Simulation summary

With r²SCAN, we obtain for Cu2GeS2Se (Imm2) (biaxial ε∥ = +0.5%, (001) plane) a longest distance from Ge to its first shell of neighbours of 2.467 Å and a strain normal to the (001) plane of -0.600 %.
With r²SCAN, we obtain for La2CoSn (R3m) (remark: doubtful: the average over energy may be far from the value at the Fermi level itself, and can even change the other way) a density of states within about 0.2 eV of the Fermi level of 0.894 states/eV per atom.
Calculations on Ga4PAs3 (P3m1) with HSE yield a calculated band gap of 1.50 eV. In experiments on Ga4PAs3 (alloy, F-43m), the band gap is 1.72 eV (film, photoluminescence).
With r²SCAN, we obtain for ScMgPd6 (P4/mmm) a density of 9.504 g/cm³, a mean distance to the nearest neighbour of 2.790 Å, a lattice constant a of 3.960 Å, a lattice constant c of 7.885 Å and a mean distance from the Sc site to its 12 nearest neighbours of 2.801 Å.